Simulation summary

DFT (PBEsol) predicts that Cs2IrO6Pd [#164] (remark: not the ground state) has a maximum local spin moment of 1.135 μB.
As measured, CoO3Ti (R-3) has an ordered moment of 3.08 μB (ilmenite, for Co, 1.5 K, neutron powder diffraction). DFT (r2SCAN) predicts that ilmenite CoO3Ti has a maximum local spin moment of 2.636 μB.